First-principles data

| Formula | Symmetry | Case | experiment | Functional | Remark | Result |
|---|---|---|---|---|---|---|
| MnSe | I-4m2 | +2% (110) biaxial strain | - | SCAN | - | largest on-site spin moment 4.184 μ_B |
| Bi<sub>2</sub>OSe<sub>2</sub> | P4/nmm | - | - | PBE+D3(BJ) | - | elastic modulus C<sub>33</sub> 73.13 GPa; elastic modulus C<sub>44</sub> 11.10 GPa |
| BiInK2I6 | Fm-3m | - | - | PET-OMAD-S (machine-learned potential) | - | E<sub>form</sub> -0.9 eV atom⁻¹ |
| PdAu | Pm-3m | lattice fixed to that of PdCu | - | PBEsol | - | avg. NN distance r<sub>NN</sub> 2.565 Å; avg. NN distance at the Au site (8 neighbors) 2.565 Å |
| RbO | P-62m | - | - | LDA | - | mean atomic volume 19 A^3/atom |
| ScTaSb2Cl2 | P2/m | on the lattice of ScTaAs2Cl2 | - | PBE+D3(BJ) | - | density of states N(E) averaged over approximately E<sub>F</sub> ± 0.2 eV 0.581 states/eV per atom |
| TaNbO<sub>5</sub> | P2/m | -0.5% (100) biaxial strain | - | r2SCAN | - | lattice parameter along the a axis 6.242 Å; lattice parameter b 3.768 Å; c lattice constant 7.304 Å; density 6.840 g/cc; avg. NN distance r<sub>NN</sub> 1.946 Å; distance from oxygen to the closest atom in its first coordination shell 1.916 Å |
| Na<sub>2</sub>TaNbO<sub>6</sub> | P4/m | +1% (001) biaxial strain | - | HSE06@PBE | - | computed smallest valence-to-conduction band gap at the same k-point 4.007 eV |
| hcp Re | - | - | volume 14.71 Å³/atom (diffraction) | PBEsol | - | mean atomic volume 15 A^3/atom |
| rock-salt LiF | - | ε_[001] = +1.6%, uniaxial | - | WC | doubtful | hole effective mass (harmonic mean over directions) 2.411 m₀ |
| TaTi<sub>3</sub>O<sub>8</sub> | Cmmm | - | - | PBE | doubtful: the smearing may have much effect on the result | largest on-site spin moment 0.288 μ_B |
| VMoO<sub>5</sub> | I4mm | - | VMoO5 (P4/n): band gap 1.6 eV (photoacoustic spectroscopy) | optB88-vdW | - | computed E<sub>g</sub> 0.0 eV |